Formula	Symmetry	System	Functional	Remark	Result	observed
Na2TaNbO6	No. 146	-	SevenNet-l3i5 (machine-learned potential)	-	c44 41.61 GPa; maximum zone-centre vibrational frequency of the computational cell 892.0 cm⁻¹; Voigt-Reuss-Hill Poisson ratio ν_VRH 0.295; longitudinal sound velocity v_l (polycrystalline) 5.655 km s⁻¹; isotropic aggregate V_S 3.048 km s⁻¹; Debye temperature from elastic wave velocities 437.7 K	-
TaW2Mo2N5	No. 187	-	DFT (r2SCAN)	-	DOS within ~0.4 eV of E_F 0.480 states/eV per atom	-
Cd6SSe3Te2	No. 156	phosphorus at the tellurium position (P_Te) (site 2 of 2), 1-in-6 replacement	DFT (r2SCAN)	-	calculated widest DOS gap near the Fermi level E_F 0.402 eV; calculated E_LUMO − E_HOMO 0.000 eV	-
Sc2InAl2N5	No. 160	neutral vacancy on the indium sublattice (V_In), 40-atom simulation cell	DFT (PBEsol)	doubtful	net magnetic moment of the simulation cell (spin only) 1.067 Bohr magnetons	-
AlIn4Ga3N8	No. 81	-	MACE-MPA-0 (machine-learned potential)	-	isotropic aggregate V_S 3.197 km s⁻¹; Debye temperature from elastic wave velocities 445.7 K	-
(010)-oriented CoCuSi2 surface	No. 31	10.4 Å slab	DFT (PBE)	-	average nearest-neighbour interatomic distance 2.311 Å; z_max − z_min of the slab's atomic positions 9.198 Å; closest atom–atom distance 2.248 Å	-
(110)-oriented Hf3TiC2N2 surface	No. 99	11.4 Å slab	DFT (PBE)	-	workfunction 3.0 eV	-
(11-20)-oriented MgPbSSe surface	No. 160	4.0 Å slab	DFT (PBE)	-	electron affinity (EA) 2.8 eV	-
LiAg2Cd	-	(110)-cut slab, ~9 Å thick, outermost Cd replaced by Zn	DFT (PBEsol)	-	workfunction 3.7 eV	-
ZrHf5N6	No. 12	-	PET-MAD-S 1.6 (machine-learned potential)	-	volume per atom 12 A^3/atom	-
Al3PAs2	No. 119	neutral vacancy on the aluminum sublattice (V_Al) (next to 4 As), 30-atom simulation cell	DFT (PBEsol)	-	net magnetic moment of the simulation cell (spin only) 1.045 Bohr magnetons; highest spin magnetic moment among all atomic sites 0.080 Bohr magnetons	-
h-zirconium ruthenium phosphide	No. 189	-	DFT-LDA	-	DOS within ~0.4 eV of E_F 0.531 states/eV per atom	-
Cd3Br4Cl2	No. 2	ultrathin sheet, thickness of 2 layers	r²SCAN+D4	-	E_vac − E_VBM 7.7 eV	-
HfZrS3Se	No. 6	-	PBE+D3(BJ)	-	calculated widest DOS gap near the Fermi level E_F 0.570 eV; calculated E_LUMO − E_HOMO 0.570 eV	-
ordered MgS0.5Se0.5	No. 115	arsenic at the selenium position (As_Se), 1-in-8 replacement	DFT (r2SCAN)	-	lattice constant a 4.078 Å; length of lattice vector c 5.872 Å; mean dopant–neighbour distance over the 4 closest atoms 2.591 Å; relative variation of the volume per atom 0.404 %	-
BSb	-	Ge substituting for B in a sheet, 1 in 16	hybrid DFT (HSE06)	-	electron affinity (EA) 4.5 eV	-
PbSnO2	No. 99	ultrathin sheet, thickness of 2 layers	DFT (r2SCAN)	doubtful	E_vac − E_VBM 5.8 eV	-
ordered InAs0.8Sb0.2	No. 8	-	DFT-LDA	doubtful: it includes the strain energy of another functional's geometry	E_f -0.2 eV per atom	-
ZrSnS4	No. 10	-	PBE+D3(BJ)	doubtful	Hill shear modulus 20.54 GPa; VRH-averaged elastic modulus E 51.63 GPa; Voigt-Reuss-Hill Poisson ratio ν_VRH 0.257	-
ZrAsBr	No. 156	ultrathin sheet, 1 ML	vdW-DF-cx	doubtful	electron affinity (EA) 4.4 eV	-
(10-10)-oriented 4H-silicon carbide surface	No. 186	10.7-Å-thick slab passivated with hydrogen	hybrid DFT (HSE06)	-	calculated direct gap E_g,dir 3.576 eV	bulk SiC (3C, F-43m): smallest direct gap 5.8 eV (X5v-X1c critical point transition, assigned with band calculation, reflectivity)
ZrTi2Ga4	No. 139	tantalum at the zirconium position (Ta_Zr), 1-in-4 replacement	DFT (PBEsol)	-	DOS within ~0.4 eV of E_F 0.629 states/eV per atom	-
(100)-oriented AlB2N3 surface	No. 44	5.5 Å slab	DFT (PBE)	-	E_vac − E_VBM 5.7 eV	-
Pt4Bi7Sb	No. 146	-	DFT (r2SCAN)	-	E_f -0.3 eV per atom	-
Hg2Zn3S4Se	No. 160	-	Stillinger-Weber (force field)	without LO-TO splitting	highest-frequency Γ mode without LO–TO splitting 450 cm⁻¹	-
cubic Laves phase Au2Pb	-	bismuth at the lead position (Bi_Pb), 1-in-8 replacement	DFT (r2SCAN)	doubtful	substitutional energy 0.0 eV	-
Rb2SnO2	No. 19	-	PET-OMat-S (machine-learned potential)	-	volume per atom 26 A^3/atom	volume 24.10 Å³/atom (diffraction)
ordered Hf0.75Zr0.25O2	No. 121	-	PBE0@PBE	-	calculated widest DOS gap near the Fermi level E_F 7.152 eV; calculated E_LUMO − E_HOMO 7.152 eV	-
SnGeCSi9	Cm	-	r²SCAN+rVV10	doubtful: it includes the strain energy of another functional's geometry	mixing energy relative to SnGe2Si9 and SnC2Si9 in the Cm structure -9.127 meV/atom	-
ordered Mg0.6Zn0.4O	No. 71	-	rigid-ion Morse (force field)	-	volume per atom 9 A^3/atom	-
IrCoSi2	P21	(001) surface, 13.9 Å film	DFT-LDA	doubtful: it includes the strain energy of another functional's geometry	surface formation energy 1.9 J m-2	-
(001)-oriented rocksalt sodium bromide surface	No. 225	14.8 Å slab	DFT (r2SCAN)	-	electron affinity (EA) 1.6 eV	NaBr (Fm-3m): electron affinity 0.4 eV (experimental parameter quoted from the review by Poole et al.)